1. MgO (Pm-3m), at 16 GPa: DD-RSH-CAM calculated band gap Eg 6.85 eV [measured: MgO (magnesia, Fm-3m) at ambient pressure: band gap = 7.8 eV]
2. RbKNaAs (P63mc): PBEsol Debye temperature derived from elastic moduli 190.7 K
3. orthorhombic In5GaAs3Sb3 (Pmm2, #25): N12 volume 30.3 Å3/atom
4. ScPtCo2 (P4/mmm): PBEsol (remark: doubtful: it relaxed to a cell whose proportions differ from the given one's by over 8%) net magnetic moment μ 0.66 μB/atom
5. Cs2KCrF6 (Fm-3m): PBEsol (remark: doubtful: two programs disagree under PBEsol) maximum local spin moment 2.791 μ_B
6. monoclinic Sr4GeSeBr2 (P2/m, #10): PBE0 calculated minimum vertical band gap 1.129 eV, median energy of optical excitations 4.729 eV
7. tetragonal CoNiCaC2 (I-4m2, #119): r²SCAN+rVV10 density of electronic states g(E) within roughly 0.2 eV on either side of the Fermi level 0.633 states/eV per atom
8. orthorhombic Ni7FeB4 (Cmm2, #35), strained +1.5% in shear between [001] and [010]: HSE06 (remark: doubtful) strain-induced change in total energy 0.651 meV/atom, shear stress 1.592 GPa
9. tetragonal Al2PtCo2IrMn2 (P-4m2, #115): LDA calculated band gap Eg 0.00 eV
10. trigonal In2Au5Sb2 (P-3m1, #164): MS-B86bl volume 22.2 Å3/atom
11. cubic LaO2 (Fm-3m, #225): PBEsol compression modulus 126 GPa
12. half-Heusler NiErSb (F-43m, #216), under biaxial strain of +2% in the (110) plane, other dimensions fixed: HSE12s density of electronic states g(E) within roughly 0.2 eV on either side of the Fermi level 0.030 states/eV per atom, spin polarization around the Fermi energy 16.42 %, maximum local spin moment 3.040 μ_B
13. tetragonal SrBaCl4 (P4/mmm, #123), (110)-plane biaxial strain: +0.8%: mBJ (remark: doubtful) average electron effective mass 0.99 mₑ
14. hexagonal Co6ZrP4 (P-6m2, #187): PET-OMat-S (machine-learned potential) volume 11.5 Å3/atom
15. tetragonal Sc2Rb2Sb2S (I4/mmm, #139), constrained to the Rb2Sc2Bi2S lattice: HSE06 density of electronic states g(E) within roughly 0.2 eV on either side of the Fermi level 0.131 states/eV per atom
16. trigonal Rb2SnPbAsBi (P3m1, #156), ordered, space group P3m1, 0% unlike pairs: LDA calculated band gap Eg 0.16 eV
17. YGaN2 (R-3m): HSE06 average electron effective mass 0.40 mₑ
18. monoclinic SnPb2ZnS4 (C2/m, #12): r²SCAN (remark: doubtful: it relaxed to a cell whose proportions differ from the given one's by over 8%) formation energy from the elements -0.58 eV per atom
19. Ta2Re4Mo (C2/m): r²SCAN compression modulus 313 GPa
20. orthorhombic FeTl2FCl3 (Immm, #71): HSE06 (remark: not the ground state) cell length a 4.024 Å, b-axis length 5.181 Å, lattice constant c 16.86 Å, mass density 5.576 g/cm3, mean nearest-neighbour (NN) spacing 2.585 Å
21. zinc-blende CdS (F-43m), +1% uniaxial strain along [110]: r²SCAN volume 25.4 Å3/atom [measured: unstrained CdS (F-43m): volume = 24.81 Å³/atom (diffraction)]
22. Y4C3 (I-43d): PET-OMat-S (machine-learned potential) volume 17.6 Å3/atom
23. orthorhombic SiS2, (010)-plane biaxial strain: -3%: rev-vdW-DF2 calculated band gap Eg 2.50 eV
24. orthorhombic Ni8CoFe3 (Cmmm, #65), (001)-plane biaxial strain: +1.5%: mBEEF net magnetic moment μ 1.39 μB/atom